When PtP2 in C2/c (on the lattice of NiP2) is calculated with HSE06 (remark: doubtful), the theoretical bandgap is 0.56 eV.
We ran PBE0@PBE on ZnMg2PAs in P3m1, no. 156 and found that its theoretical bandgap is 1.89 eV.
In experiments on CsSnCl1.5Br1.5 (alloy, Pm-3m), the band gap is 2.26 eV (diffuse reflectance). We ran HSE06@PBE on Sn2Cs2Cl3Br3 in P4mm, no. 99 and found that its theoretical bandgap is 1.10 eV.
As measured, unstrained SiO2 (quartz, P3121) has a band gap of 9.0 eV (approximate). We ran HSE06 on SiO2 in P6222, no. 180 (+4.5% strain along the [1-100] axis, no transverse cell relaxation) and found that its theoretical bandgap is 7.05 eV.
When WO3 (P21/c) is measured, the band gap is 2.7 eV. We ran PBEsol on WO3 (tungsten oxide) in Pm-3m, no. 221 and found that its theoretical bandgap is 0.43 eV.
Experiment gives unstrained SiC (2H, P63mc) a band gap of 3.33 eV (indirect, exciton gap). When 2H-SiC in P63mc, no. 186 (biaxial ε_∥ = +2.4%, (10-10) plane) is calculated with PBE0@PBE, the theoretical bandgap is 3.65 eV.
When alpha-Ge3N4 (biaxial ε_∥ = -2.4%, (0001) plane) is calculated with HSE06@PBE, the theoretical bandgap is 4.16 eV.
We ran PBEsol on Mg3Zn2CdTe6 (magnesium zinc cadmium telluride) in P31m, no. 157 and found that its theoretical bandgap is 1.29 eV.
We ran PBE on InAlPAs in P3m1 and found that its theoretical bandgap is 0.71 eV.
When CeAlGe (cerium aluminum germanide) in I41md, no. 109 (+1.5% strain applied along the [100] axis) is calculated with PBEsol, the theoretical bandgap is 0.00 eV.
When PbZnI4 (lead zinc iodide) in R-3m, no. 166 is calculated with HSE06, the theoretical bandgap is 2.23 eV.
When unstrained ZrTiO4 (alloy, Pbcn) is measured, the band gap is 3.65 eV (diffuse reflectance at room temperature). When ZrTiO4 (zirconium titanium oxide) in P2/c, no. 13 ((010) plane strained biaxially by +2%, remaining dimensions unchanged) is calculated with r2SCAN, the theoretical bandgap is 3.16 eV.
When Ga3PAs2 in Cm (Cm order) is calculated with GLLB-SC, the theoretical bandgap is 1.55 eV.
In the lab, unstrained TiO2 (rutile, P42/mnm) shows a band gap of 3.0 eV (bulk). When rutile (TiO2) ((110) plane strained biaxially by +3%, remaining dimensions unchanged) is calculated with HSE06, the theoretical bandgap is 3.32 eV.
We ran HSE06@PBE on a 2D sheet of GeSb2S2Te2 and found that its theoretical bandgap is 0.48 eV.
We ran AM05 on NbTaSi2 (niobium tantalum silicide) in Pmm2, no. 25 (pressure: 2.5 GPa) and found that its theoretical bandgap is 0.00 eV.
When ZrTiVN in P-6m2 (-3% biaxial strain in the (0001) plane) is calculated with r2SCAN, the theoretical bandgap is 0.00 eV.
Experimentally, GeS (Pnma) has a band gap of 1.65 eV. When α-GeS is calculated with HSE06, the theoretical bandgap is 1.63 eV.
When a 2D sheet of CdI2 (cadmium iodide) is calculated with LDA, the theoretical bandgap is 2.29 eV.
When Sc7AlN8 (scandium aluminum nitride) in Fmm2, no. 42 is calculated with HSE06, the theoretical bandgap is 1.68 eV.
We ran HSE06@PBE on HfZrO4 in Cmmm and found that its theoretical bandgap is 5.67 eV.
We ran PBE on Ge3Si3N8 in P31c, no. 159 and found that its theoretical bandgap is 3.67 eV.
Measurements on Ga2O3 (beta, monoclinic, C2/m) find a band gap of 4.6 eV (powder, 300 K, diffuse reflectance). We ran GLLB-SC on Ga2O3 (gallium oxide) in P3121, no. 152 and found that its theoretical bandgap is 4.15 eV.
When IrNiGe2 (iridium nickel germanide) in Pmn21, no. 31 (biaxial ε_∥ = +2%, (001) plane) is calculated with PBE, the theoretical bandgap is 0.00 eV.
We ran MS2 on a 2D sheet of NbO2 (niobium oxide) (in-plane strain: +0.5%, biaxial) and found that its theoretical bandgap is 0.00 eV.
When NbMo intermetallic in Cmmm, no. 65 ((100) plane strained biaxially by +3%, remaining dimensions unchanged) is calculated with LDA, the theoretical bandgap is 0.00 eV.
When AlGaSeS in P3m1, no. 156 (biaxial ε_∥ = +2.4%, (0001) plane) is calculated with r2SCAN+D3(BJ), the theoretical bandgap is 1.46 eV.
We ran r2SCAN on HfNb5C3Ge3 in P3m1 and found that its theoretical bandgap is 0.00 eV.
When Sn2ZrTiO6 (tin zirconium titanium oxide) in P4mm, no. 99 is calculated with revTPSS, the theoretical bandgap is 1.05 eV.
We ran PBEsol on GeSi7 in P3m1, no. 156 and found that its theoretical bandgap is 0.35 eV.
In the lab, MgZnO2 (alloy, P63mc) shows a band gap of 4.5 eV (film). When MgZnO2 (magnesium zinc oxide) in P3m1, no. 156 (-1.6% strain applied along the [11-20] axis) is calculated with PBE, the theoretical bandgap is 1.68 eV.
We ran r2SCAN+rVV10 on a sheet of ReWTe4 and found that its theoretical bandgap is 0.00 eV.